First-principles data

Task: estimate the DFT-PBEsol result for Cs2N2O3S3 in Pm, #6.
Answer: cell volume per atom 23.7 Å^3/atom

Q: What does DFT-PBEsol give for CdO6Sc2Sn in P-6m2, #187?
A: The cell volume per atom is 13.2 Å^3/atom.

Q: What does DFT-PBEsol give for yttrium sesquioxide in P42/mcm, #132?
A: The cell volume per atom is 15.6 Å^3/atom.
Experimentally, Y2O3 (Ia-3) has a volume of 14.91 Å³/atom (diffraction).

Q: What does PET-OMat-S (machine-learned potential) give for Fe2SnV in Fm-3m, #225 (remark: not the ground state)?
A: The cell volume per atom is 13.4 Å^3/atom.
Experimentally, it has a volume of 13.23 Å³/atom (diffraction).

Q: What does DFT-PBEsol give for tungsten digermanide in P6222, #180?
A: The cell volume per atom is 14.9 Å^3/atom.

Q: What does PET-OMat-S (machine-learned potential) give for Mg3SnGe2Si2N8 in P1?
A: The lowest zone-center optical phonon frequency (negative if imaginary) is 116.7 1/cm.

Task: estimate the r2SCAN+rVV10 result for As2Bi2Nb3Ta in Cm, #8.
Answer: mean density of states in a window of roughly ±0.2 eV centred on EF 0.264 states/eV per atom

Q: What does DFT-PBEsol give for InN2Sc in P3m1, #156?
A: The C33 is 158.4 GPa and the C44 is 48.49 GPa.

Task: estimate the DFT-r2SCAN result for Ac2SnZn in Fm-3m, #225 (biaxial ε∥ = -1%, (001) plane).
Answer: lowest zone-center optical phonon frequency (negative if imaginary) 81.52 1/cm

Task: estimate the DFT-PBE result for LuMnNi4In2 in R-3m.
Answer: ΔHf -0.24 eV atom⁻¹

Q: What does GFN1-xTB (tight binding) give for C4Si3Ta in P3m1, #156?
A: The cell volume per atom is 11.9 Å^3/atom.

Q: What does PET-OMAD-S (machine-learned potential) give for C2N4Si in Pm, #6 (remark: doubtful: the cell isn't fully relaxed)?
A: The cell volume per atom is 7.4 Å^3/atom.

Task: estimate the DFT-PBEsol result for H4LiV in I41md, #109 (remark: not the ground state; doubtful).
Answer: largest on-site spin moment 1.759 μ_B

Task: estimate the DFT-PBEsol result for Co3MoRu3Ti in P-4m2, #115.
Answer: unit cell dimension a 3.709 Å, c-axis length 7.252 Å, ρ_calc 10.38 g/cm^3 and ⟨dNN⟩ 2.577 Å

Task: estimate the DFT-PBEsol result for GaInN2 in P3m1, #156 (+0.75% [1-100] uniaxial strain) (remark: doubtful: the gap is so narrow that the bands may be inverted).
Answer: directionally averaged hole effective mass (harmonic mean) 0.139 m0

Task: estimate the LAK result for C2Co3Cu3Mg2 in P-4m2, #115 (remark: doubtful: a missing or small moment may come from starting with too little spin, or none).
Answer: mean density of states in a window of roughly ±0.2 eV centred on EF 0.505 states/eV per atom

Task: estimate the DFT-r2SCAN result for O4SiSn in Cmmm, #65 (biaxial ε∥ = -3%, (001) plane) (remark: without LO-TO splitting).
Answer: highest phonon wavenumber at q = 0 (without LO–TO splitting) 923 1/cm

Q: What does DFT-PBE give for BaO2SSi in P4/mmm, #123?
A: The ρ_calc is 5.136 g/cm^3, the ⟨dNN⟩ is 2.237 Å, the unit cell dimension a is 4.035 Å, the c-axis length is 4.557 Å and the average nearest-neighbor distance at the 4-coordinate Si site is 2.017 Å.

Task: estimate the GFN1-xTB (tight binding) result for PbSi2N4 in P21/m.
Answer: polycrystalline shear wave velocity 2.828 km/s and Debye temperature from elastic wave velocities 393.5 K

Task: estimate the DFT-PBEsol result for CoGe2Ni3Si2 in Pm, #6.
Answer: cell volume per atom 12.3 Å^3/atom

Task: estimate the HSE06@PBE result for Cd2F6Hg in P-3m1, #164 (biaxial ε∥ = +1.5%, (0001) plane).
Answer: theoretical E_gap 3.97 eV

Q: What does r2SCAN+D3(BJ) give for Mo2NbSe8W in Pmm2, #25 (biaxial ε∥ = -1.5%, (010) plane)?
A: The maximum first-shell bond length around molybdenum is 2.528 Å and the out-of-plane strain normal to (010) is 0.677 %.

Q: What does DFT-PBE give for Hg2S3SeZn2 in P3m1, #156?
A: The cell volume per atom is 24.2 Å^3/atom.

Task: estimate the MACE-MPA-0+D3(BJ) (machine-learned potential) result for HfO4Sn in Pmmn, #59 (under 8 GPa pressure).
Answer: cell volume per atom 10.7 Å^3/atom